trigonal In3PAsSb [No. 156], (11-20) surface, 8.7 Å film; HSEsol; calculated band gap Eg: 1.51 eV
TaNbO5 [C2/m]; PBE0+D3(BJ)-ATM; calculated band gap Eg: 4.00 eV
WMo3S5Se3 [Pm]; GW (G0W0 from PBE); calculated band gap Eg: 1.26 eV
monoclinic Zn3MgO4 [No. 8], (010) surface, 6.6 Å film; HSE06@PBE; calculated band gap Eg: 3.47 eV [experiment: Zn3MgO4 (alloy, P63mc): band gap 3.83 eV (film, optical absorption)]
Pb3SnS2Se2, sheet; r2SCAN meta-GGA; calculated band gap Eg: 1.68 eV
trigonal Ga2InSbAs2 [No. 156], (11-20) surface, 8.4 Å film; DFT-LDA; calculated band gap Eg: 0.75 eV
PtS2 [P-3m1], sheet, 2 layers; DFT (PBEsol); calculated band gap Eg: 0.68 eV [experiment: PtS2 (1T layered, P-3m1): band gap 1.03 eV (few layers, film, 3.8 nm, 77 K, STS)]
monoclinic TiZrSi2 [No. 11], (010) surface, 3.7 Å film; BLYP; calculated band gap Eg: 0.00 eV